[PET-OMat-S (machine-learned potential)] ordered Al0.5Ga0.5P0.5As0.5 (space group P-4m2), SL with (m, n) = (4, 4): cell volume per atom = 22.2 A^3/atom
[DFT-r2SCAN] ordered Ta0.5Nb0.5WCN (space group Pmm2), SL with (m, n) = (3, 3): cell volume per atom = 10.7 A^3/atom
[DFT-PBEsol] LaY2AlO6 (space group R3): cell volume per atom = 13.4 A^3/atom
[PET-OMAD-S+D3(BJ) (machine-learned potential)] Tl2Al2SSe3 (space group P3m1): cell volume per atom = 24.7 A^3/atom
[DFT-PBEsol] ideal beta-cristobalite germanium(IV) oxide: cell volume per atom = 20.8 A^3/atom; vs lab value: GeO2 (P42/mnm): volume = 9.20 Å³/atom (diffraction)
[DFT (LDA)] rhombohedral nickel subselenide: cell volume per atom = 14.1 A^3/atom; vs lab value: volume = 15.22 Å³/atom (diffraction)
[PET-OMat-S (machine-learned potential)] SrZn2N2 (space group P-3m1): cell volume per atom = 13.9 A^3/atom
[MACE-MPA-0 (machine-learned potential)] SnPbSTe (space group Pm), SL with (m, n) = (3, 3): cell volume per atom = 32.4 A^3/atom